## InGaSeTe (space group Cm), two-dimensional structure, number of layers: 1
r2SCAN+D3(BJ) results
remark: doubtful: it includes the strain energy of another functional's geometry
E_form: -0.4 eV/atom

## zinc-blende AlP (space group F-43m), Cd substituting for Al, 1 in 16
r2SCAN meta-GGA results
remark: doubtful: it includes the strain energy of another functional's geometry
ΔE_sub: 2.3 eV

## Fe2CoNi2 (space group Cm), Mn atom occupying a Fe lattice site (next to 2 Co, 4 Fe and 6 Ni), doped with 25% manganese
DFT (PBE) results
spin polarisation of the electronic states near the Fermi level: -40.05 %
total spin magnetic moment of the cell: 16.74 μB
largest local magnetic moment (spin contribution): 2.945 μB

## Sc4InN5 (space group I4/mmm)
DFT (PBEsol) results
remark: without LO-TO splitting
highest-frequency Γ mode without LO–TO splitting: 630 cm^-1

## K4HgP2 (space group R-3m), neutral P vacancy, 28-atom simulation cell, with respect to the elemental phases
PET-OMat-S (machine-learned potential) results
formation enthalpy: 1.5 eV

## Y2ScAlN4 (space group R3m)
DFT (PBE) results
volume per atom: 12 A^3/atom

## manganese monoselenide (space group R-3m)
DFT (PBEsol) results
calculated largest eigenvalue gap in the neighborhood of the Fermi level: 0.290 eV
calculated occupied-unoccupied gap: 0.290 eV
experimental value: MnSe (NaCl type, Fm-3m): band gap = 2.5 eV

## SnGeSi(010) slab (space group Cm), 8.4 Å film with H-terminated surfaces
DFT (PBE) results
centre-to-centre vertical distance between the film's highest and lowest atoms other than hydrogen: 6.385 angstrom
closest contact distance among atoms other than hydrogen: 2.353 angstrom

## CoCu(11-20) slab (space group R-3m), 8.6-Å-thick slab
DFT-LDA results
near-Fermi-level density of states (DOS, window half-width ≈ 0.2 eV): 1.091 states/eV per atom
spin polarisation of the electronic states near the Fermi level: -66.46 %
largest local magnetic moment (spin contribution): 1.719 μB

## Na2Pt (space group Cmcm), Co substituting for Pt, under +1.5% of biaxial strain in the (10-10) plane, 1 in 8
DFT (PBE) results
lattice constant a: 5.014 angstrom
c-axis lattice parameter: 6.226 angstrom
average bond length at the dopant site (11 nearest neighbors): 3.228 angstrom
ΔV_atom/V_atom: 0.643 %

## gallium(III) antimonide, film, in (10-10) orientation,, thickness ~8 Å, As replacing the outermost Sb atoms
DFT (PBEsol) results
E_vac − E_CBM: 4.5 eV

## metallic silver, film, in (10-10) orientation,, slab thickness of about 7 Å
DFT (PBE) results
vacuum work function: 4.4 eV

## nickel monosilicide (space group Pmmn)
DFT (PBEsol) results
near-Fermi-level density of states (DOS, window half-width ≈ 0.4 eV): 0.281 states/eV per atom

## Si3CGe2 (space group Imm2), Ga substituting for Si (next to 2 C), under +1.6% of biaxial strain in the (001) plane (on the ordered crystal's own axes), 16.7% Ga
r2SCAN meta-GGA results
near-Fermi-level density of states (DOS, window half-width ≈ 0.4 eV): 0.189 states/eV per atom

## MgCdZn2O4 (space group Pm), neutral Cd-on-Mg antisite, 32-atom cell, from the pure elements
AM05 results
remark: doubtful: it includes the strain energy of another functional's geometry
formation enthalpy: 3.2 eV

## MnNi4 (space group I4/mmm), (110) surface, 5.1 Å film
PET-OMat-S (machine-learned potential) results
specific surface energy: 2.2 J/m2

## titanium(IV) oxide(010) slab (space group Pnma), 7.5-Å-thick slab
HSE03 results
IP: 8.6 eV
experimental value: TiO2 (phase not stated): ionisation energy = 7.3 eV

## ordered MoTe1.5S0.5 (space group Cm), P atom occupying a Te lattice site (site 3 of 6), doped with 8.33% phosphorus
DFT-LDA results
calculated occupied-unoccupied gap: 0.000 eV

## Co2Ni2CuPd3 (space group Pmm2)
DFT (PBEsol) results
total magnetic moment per atom: 0.7 Bohr magnetons per atom

## boron nitride (space group P-6m2), two-dimensional structure, number of layers: 1
HSE06 hybrid DFT results
calculated E_g^dir: 6.083 eV
experimental value: BN (hexagonal (layered), P63/mmc): smallest direct gap = 6.42 eV (film, 300 K, photocurrent excitation spectroscopy)

## copper, film, in (110) orientation,, thickness ~10 Å, Ni replacing the outermost Cu atoms
DFT (PBEsol) results
remark: doubtful
total magnetic moment per atom: 0.0 Bohr magnetons per atom

## ordered Sc0.6Al0.4N (space group C2/m)
DFT (PBE) results
remark: doubtful: it includes the strain energy of another functional's geometry
E_form: -1.6 eV/atom

## ordered NbAs0.5P0.5 (space group Pc), Ti atom occupying a Nb lattice site (site 1 of 2), 1 out of 16
DFT (PBEsol) results
lattice constant a: 4.772 angstrom
unit-cell parameter b: 4.779 angstrom
c-axis lattice parameter: 6.205 angstrom
average bond length at the dopant site (6 nearest neighbors): 2.540 angstrom
ΔV_atom/V_atom: -0.135 %

## ordered Cd0.5Zn0.5Se (space group Pmc21), neutral Cd vacancy, 32-atom simulation cell, with respect to the elemental phases
revPBE results
remark: doubtful: it includes the strain energy of another functional's geometry
formation enthalpy: 3.1 eV